DFT results

| crystal | space group | case | theory | remark | result | experimental value |
|---|---|---|---|---|---|---|
| CdMg3O4 | R-3m | - | PBEsol | - | shear modulus (Hill average) 90.55 GPa; Young's modulus (Hill average) 226.7 GPa; elastic constant C11 278.6 GPa; elastic constant C12 86.37 GPa; elastic constant C13 82.23 GPa | - |
| Ta3TiSi8 | C222 | - | MACE-MPA-0 (machine-learned potential) | - | energy of formation -0.49 eV/atom | - |
| ZnNbPt2 | P4/mmm | - | LAK | - | volume 15.9 Å³/atom | - |
| Pt3Pd3Ge2Si | P-6 | - | MS-PBEl | - | density of states within about 0.2 eV of the Fermi level 0.191 states/eV per atom | - |
| LaThN2I | P2_1/m | at 3 GPa | HISS+SOC | - | lowest optical phonon at the zone centre (negative if imaginary) 43.71 cm⁻¹ | - |
| Ca3MgSe4 | Imm2 | - | LDA | doubtful: the cell and its end members may not have kept one structure | energy of mixing from MgSe and CaSe in the P63mc structure 29.93 meV/atom | - |
| YCuOS | R-3m | - | r2SCAN | - | theoretical band gap 2.02 eV | - |
| Sc3PtZn3Si2 | P-62m | - | PET-MAD-S 1.6 (machine-learned potential) | - | bulk modulus 101 GPa | - |
| In2Al3P5 | I-4m2 | at 2 GPa | r2SCAN | - | lowest optical phonon at the zone centre (negative if imaginary) 59.09 cm⁻¹ | - |
| KZnAs | P-6m2 | - | LDA | - | energy of formation -0.43 eV/atom | - |
| AgBS2 | C2/c | - | HSE06+D3 | - | lattice constant a 7.508 Å; lattice constant b 9.115 Å; lattice constant c 5.182 Å; density 3.850 g/cm³; mean distance to the nearest neighbour 2.037 Å; β of the conventional cell 117.2 ° | - |
| Hf4AgCu | P4/mmm | - | LAK | - | volume 20.4 Å³/atom | - |
| Sr3Sc2Cu2O5Se2 | I4/mmm | - | r2SCAN | - | volume 16.0 Å³/atom | - |
| In6GaSb7 | R3m | - | PBEsol | - | density of states within about 0.4 eV of the Fermi level 0.071 states/eV per atom; shear modulus (Hill average) 21.37 GPa; Young's modulus (Hill average) 55.13 GPa; elastic constant C11 75.63 GPa; elastic constant C12 29.56 GPa; elastic constant C13 25.25 GPa | - |
| BaAuIn2Ge | I4mm | on the lattice of BaAuAl2Ge | HSE06 | - | density of states within about 0.2 eV of the Fermi level 0.228 states/eV per atom | - |
| LaSc3O6 | R3 | - | r2SCAN | - | energy of formation -3.79 eV/atom | - |
| hexagonal GaS | - | -0.75% uniaxial strain along [0001] | MACE-MPA-0+D3(BJ) (machine-learned potential) | - | energy relative to the unstrained cell 0.119 meV/atom; uniaxial stress, positive in tension -0.247 GPa | - |
| Au2CuSn | R3m | - | HISS | - | theoretical band gap 0.00 eV | - |
| Li2PbGeSe2S2 | Fmm2 | - | r2SCAN | - | highest zone-centre vibration of the computed cell 385.5 cm⁻¹; energy of mixing from Li2PbGeSe4 and Li2PbGeS4 in the I-42m structure 5.351 meV/atom | - |
| MgCdTe2 | P-4m2 | +1.2% biaxial strain in the (001) plane | r2SCAN | - | energy relative to the unstrained cell 1.084 meV/atom; mean in-plane stress, positive in tension 0.452 GPa | - |
| Ga5P2As3 | I-4m2 | - | r2SCAN | - | theoretical smallest direct gap 1.445 eV | GaAs0.6P0.4 (alloy, F-43m): band gap = 1.91 eV (300 K) |
| Ge8S3Se4Te | R3m | - | r2SCAN | without LO-TO splitting | top optical phonon 269 cm-1 | - |
| InSe | Cm | - | LAK | - | theoretical band gap 1.17 eV | InSe (phase not stated): band gap = 1.26 eV |
| MnCo7 | Fm-3m | - | PBEsol | without LO-TO splitting | top optical phonon 284 cm-1 | - |
| Y3LiAl2 | P4/mmm | - | PET-MAD-S 1.6 (machine-learned potential) | - | volume 24.4 Å³/atom | - |
| TiAg5 | P4/mmm | on the lattice of HfAg5 | PBEsol+DMFT | - | largest lasting moment of a d shell in the paramagnet 0.701 μB; largest instantaneous moment of a d shell 1.804 μB; mass enhancement of the quasiparticles 1.453 | - |
| Cs3Au2I | Immm | -1% uniaxial strain along [001] | PBEsol | - | energy relative to the unstrained cell 0.111 meV/atom; uniaxial stress, positive in tension -0.072 GPa | - |
| delafossite PtCoO2 | - | +1.2% biaxial strain in the (0001) plane | SCAN | - | energy relative to the unstrained cell 4.287 meV/atom; mean in-plane stress, positive in tension 5.801 GPa | - |
| TiWRu4Al2 | P4/mmm | - | r2SCAN | - | energy of formation -0.74 eV/atom | - |
| V2Pt3Ir3 | P-6m2 | - | r2SCAN | - | resistivity from phonons at 300 K (in the basal plane) 43.51 μΩ cm; resistivity from phonons at 300 K (along c) 29.81 μΩ cm; electron-phonon coupling constant λ 0.465; electrons' mean free path at 300 K 3.571 nm | - |
| BiIn2SbTe6 | Cm | - | rVV10 | - | volume 33.9 Å³/atom | - |
| RbSrCO3F | P-6m2 | - | r²SCAN+D3(BJ)-ATM | without LO-TO splitting | top optical phonon 1448 cm-1 | - |